Computed values

Crystal	Space group	Case	Theory	Remark	Result	experiment
LaCuOS	P4/nmm	+3% uniaxial strain along [110]	PBEsol	-	minimum optical phonon frequency ω_min at the Γ point (imaginary modes negative) 61.98 cm⁻¹; mean clamped-ion dielectric constant 7.612; static refractive index n(0) averaged over directions 2.759	-
KLaSn2Te6	P4/mmm	-	PET-OMAD-S (machine-learned potential)	-	elastic constant C11 36.72 GPa; elastic constant C12 36.33 GPa; elastic constant C13 24.79 GPa; elastic constant C33 56.86 GPa; elastic constant C44 0.06 GPa	-
In2Ga3AlAs6 (indium gallium aluminum arsenide)	#8	+0.5% isotropic strain within the (001) plane	PBEsol	-	lattice parameter a 15.31 Å; lattice constant b 4.112 Å; cell parameter along the c axis 9.749 Å; crystal density 5.152 g/cm^3; average nearest-neighbor distance ⟨dNN⟩ 2.484 Å; shortest In nearest-neighbour distance 2.581 Å	-
NbTeSe	-	nanosheet	r2SCAN	-	minimum optical phonon frequency ω_min at the Γ point (imaginary modes negative) -139.1 cm⁻¹	-
CoTi2 intermetallic	#225	-	MACE-MPA-0 (machine-learned potential)	without LO-TO splitting	top zone-centre optical mode 243 cm⁻¹	-
LiAg3O2 (lithium silver oxide)	#72	-	PET-OMAD-S+D3(BJ) (machine-learned potential)	-	mean atomic volume 13.0 Å3/atom	volume 14.10 Å³/atom (diffraction)
cubic BTO	#221	-1.6% isotropic strain within the (001) plane	LDA	-	mean atomic volume 12.0 Å3/atom	unstrained BaTiO3 (Pm-3m): volume 12.86 Å³/atom (diffraction)
TiLi8GeO8	#38	in the unit cell of Li8SiGeO8	PBEsol0	-	theoretical E_gap 7.10 eV	-
Al5GaP3As3	#156	-1% isotropic strain within the (0001) plane	PBEsol	-	electron effective mass 0.32 m_e	-
indium antimonide	-	-	SCAN	-	mean atomic volume 34.8 Å3/atom	volume 33.85 Å³/atom (diffraction)
ordered In0.5Ga0.5	#39	-1.2% uniaxial strain parallel to [001]	r2SCAN	-	average DOS within approximately ±0.2 eV of the Fermi level 0.217 states/eV per atom; E_strain 0.586 meV atom⁻¹; uniaxial tensile stress (negative in compression) -0.643 GPa	-
W2Si3C5	I-4m2	-1% biaxial strain in the (001) plane	PBEsol	doubtful: the average over energy may be far from the value at the Fermi level itself, and can even change the other way	average DOS within approximately ±0.2 eV of the Fermi level 0.343 states/eV per atom	-
TaMnGe4 (tantalum manganese germanide)	#12	+2.4% uniaxial strain parallel to [010]	PBEsol	-	average DOS within approximately ±0.2 eV of the Fermi level 0.388 states/eV per atom; spin polarisation near the Fermi level 10.19 %; largest on-site spin moment 1.484 μ_B; E_strain 4.013 meV atom⁻¹; uniaxial tensile stress (negative in compression) 3.835 GPa	-
Nb3VCN3	Pmm2	-2% uniaxial strain along [010]	PBE	-	theoretical E_gap 0.00 eV	-
Au9HgSn2 intermetallic	#5	-	PBE	-	average DOS within approximately ±0.4 eV of the Fermi level 0.299 states/eV per atom	-
europium telluride	#225	-	WC	-	total magnetic moment per atom 3.49 μB/atom	-
Ba2HfZrO6 (barium hafnium zirconium oxide)	#123	-	PBE	-	electron effective mass 0.49 m_e	-
ordered MoGe0.5Si1.5	#38	-	PBEsol	-	mean atomic volume 13.7 Å3/atom	-
Pd12Sn3Sb (palladium tin antimonide)	#25	-	PBEsol	-	mean atomic volume 15.8 Å3/atom	-
PtFe5	Cmmm	-	MACE-MPA-0 (machine-learned potential)	without LO-TO splitting	top zone-centre optical mode 252 cm⁻¹	-
MgZnO2	P-6m2	-0.75% biaxial strain in the (10-10) plane	PBEsol	-	mean atomic volume 11.1 Å3/atom	-
TaVO4 (tantalum vanadium oxide)	#65	in the unit cell of TaNbO4	HSE06	-	total magnetic moment per atom 0.33 μB/atom	-
ScNiO3 (scandium nickel oxide)	#99	under 6 GPa	PBEsol	-	mean atomic volume 10.0 Å3/atom	-
AlB2As3	#156	-	rVV10	-	average DOS within approximately ±0.4 eV of the Fermi level 0.230 states/eV per atom	-